{"compound": "rhombohedral TiTa2C2 (titanium tantalum carbide)", "space_group": "R-3m", "method": "r2SCAN meta-GGA", "min ω_opt(Γ) [cm-1]": 104, "highest zone-centre vibrational wavenumber excluding the longitudinal-optical (LO) shift [cm-1]": 668}
{"compound": "hexagonal Ca3Y6Cu5Si5 (calcium yttrium copper silicide)", "space_group": "P-6m2", "method": "DFT (PBEsol)", "ΔE_f [eV per atom]": -0.54}
{"compound": "cubic BaCl2", "method": "r2SCAN meta-GGA", "cell volume per atom [A^3/atom]": 33.0, "lab value": "volume = 32.95 Å³/atom (diffraction)"}
{"compound": "monoclinic intermetallic KPdPb", "space_group": "P2_1/m", "method": "r2SCAN meta-GGA", "calculated density [g/cm3]": 6.33, "decomposition energy (negative if stable) [meV per atom]": -35, "E_coh [eV per atom]": 2.93, "total DOS at the Fermi energy [per eV per atom]": 0.26}
{"compound": "stibnite (Sb2S3)", "method": "r2SCAN meta-GGA", "magnetic moment per atom [μB per atom]": 0.00}
{"compound": "monoclinic NaLiTeO4", "space_group": "P2/m", "method": "r2SCAN meta-GGA", "clamped-ion dielectric permittivity ε(∞)": 2.85, "min ω_opt(Γ) [cm-1]": 69, "max. Gamma-point phonon frequency (incl. LO/TO splitting) [cm-1]": 809, "lowest polar transverse optical phonon frequency ω_TO [cm-1]": 69, "static birefringence": 1.63}
{"compound": "Y4P3Se", "space_group": "Pm-3m", "method": "r2SCAN meta-GGA", "magnetic moment per atom [μB per atom]": 0.00}
{"compound": "monoclinic Ba8Ti3SiS16", "space_group": "Cm", "method": "r2SCAN with independent particles and HSE06's gap", "ion-clamped dielectric constant within the independent-particle approximation (IPA)": 4.91, "V-number": 13.8, "polarization-dependent absorption edge shift [eV]": 0.23, "absorption coefficient at 589 nm [per μm]": 0.00}
{"compound": "monoclinic HgWO4 (mercury tungsten oxide)", "space_group": "C2/c", "method": "a calculation of effective masses (r2SCAN on HSE06's structure, without spin-orbit coupling)", "m_h* along the lightest direction [m0]": 0.77, "highest hole effective mass in any crystal direction [m0]": 2.61, "splitting between the top two valence bands at the VBM [eV]": 0.17, "minimum energy separation to the next conduction band for states near the CBM [eV]": 0.10, "minimum splitting between the top two valence bands near the VBM [eV]": 0.00}
{"compound": "orthorhombic CsGaO2 (cesium gallium oxide)", "space_group": "Ima2", "method": "r2SCAN meta-GGA", "cell volume per atom [A^3/atom]": 17.9}
{"compound": "monoclinic SrSnSe2 (strontium tin selenide)", "space_group": "C2/c", "method": "r2SCAN+rVV10", "calculated density [g/cm3]": 5.10, "decomposition energy (negative if stable) [meV per atom]": 32, "E_coh [eV per atom]": 4.10}
{"compound": "rhombohedral KSmTe2 (potassium samarium telluride)", "space_group": "R-3m", "method": "r2SCAN+rVV10", "ΔE_f [eV per atom]": -1.67}